{"compound": "MgCd2GeO4", "space_group": "Amm2", "method": "SCAN", "computed min. direct gap [eV]": 0.765}
{"compound": "alpha-quartz SiO2", "method": "PBE0+D4", "computed min. direct gap [eV]": 8.711, "experiment": "SiO2 (P42/mnm): optical gap 8.75 eV (single crystal, 290 K, optical absorption threshold)"}
{"compound": "Na3TlF6", "space_group": "#225", "method": "GW (G0W0@PBEsol)", "computed min. direct gap [eV]": 6.871}
{"compound": "beta-CuCl", "method": "RPBE", "computed min. direct gap [eV]": 0.624, "experiment": "CuCl (F-43m): band gap 3.4 eV (direct)"}